Within GGA-PBE, Mg₂BiVN₄ (I-4m2) (cell parameters taken from Mg₂BiNbN₄) is found to have a theoretical band-gap energy of 0.00 eV.
La₂FeO₄ (I4/mmm) was studied in GGA-PBEsol, where its average volume per atom equals 13.1 A^3/atom.
Within PET-OMat-S (machine-learned potential), ordered AlAs₀.₂Sb₀.₈ (R3m) ((0001) biaxial strain, ε = +1%) is found to have an average volume per atom of 29.3 A^3/atom.
RhCo₁₁ (Pmm2) ((100) biaxial strain, ε = +3%) was studied in GGA-PBEsol, where its average volume per atom equals 11.1 A^3/atom.
Within LDA (VWN), TaNbMo2 (P2/m) (+2.4% uniaxial strain along [100]) is found to have a theoretical band-gap energy of 0.00 eV.
TaVO5 (Cmcm) was studied in HSE06, where its theoretical Eg^dir equals 2.176 eV.
SrBiO₂Cl (Cmcm) was studied in r²SCAN, where its theoretical Eg^dir equals 4.021 eV. In experiments on SrBiO2Cl (Cmcm), the band gap is 3.5 eV (powder).
Within PBE+U, CdMnO₂ (C2/m) (uniaxially strained by -0.8% along [100]) is found to have a magnetic moment per atom of 0.00 μB per atom.